First-principles data

Formula, Space group, System, Functional, Remark, Calculated lowest direct bandgap [eV], observed
KNO₃, R3m, -, GW (G0W0 from LDA), -, 7.166, -
AuBr, -, sheet, vdW-DF, -, 0.629, -
ordered Sc₀.₅In₀.₅N, P4/mmm, at 3 GPa, HSEsol, -, 1.853, -
LiZnPO4, I-4, "+2% uniaxial strain along [001], other dimensions held", GGA-PBE, -, 5.085, -
PbZnNCl, P3m1, -, HSE06@PBE, -, 2.693, -
CuTaS₃, Pnma, (001)-plane biaxial strain: -1%, r2SCAN0, "doubtful: the step to a band edge, which was taken from another method's bands, may not hold here", 1.941, unstrained CuTaS3 (Pnma): band gap 1.24 eV (photoluminescence)
ordered Sn₀.₅Si₀.₅O₂, P2₁, (100)-plane biaxial strain: -0.8%, DFT-LDA, -, 2.766, -
GeO₂, P6₄22, -, AM05, -, 3.094, "GeO2 (rutile, P42/mnm): band gap 4.6 eV"
In₃GaSe₃S, P3m1, (0001)-plane biaxial strain: -2%, HSE, -, 1.594, -
NaCl-type CaTe, -, -, PBEsol0, -, 3.982, -
ordered W₀.₅Mo₀.₅Se₂, Pmma, -, HSE06@PBE, -, 1.511, "W0.5Mo0.5Se2 (alloy, P63/mmc): smallest direct gap 1.56 eV (optical absorption at room temperature)"
ordered Sn₀.₁₂₅Si₀.₈₇₅C, P3m1, (0001)-plane biaxial strain: -1.6%, GLLB-SC, -, 2.764, -
MoO3, Cmcm, -0.8% biaxial strain in the (010) plane, GLLB-SC, -, 2.041, "MoO3 (orthorhombic alpha-MoO3, Pnma): smallest direct gap 3.2 eV (nanostructure, diffuse reflectance spectroscopy)"
Li₂TaNbO₆, Pmm2, shear strain of +1.2% between the [010] and [001] directions, GGA-PBE, -, 2.045, -
InGaAl₂P₄, P3m1, (0001)-plane biaxial strain: +1.5%, GW (G0W0 from PBE), -, 1.738, -
Mg₅ZnO₆, P2/m, -, HSE06@PBE, -, 5.778, -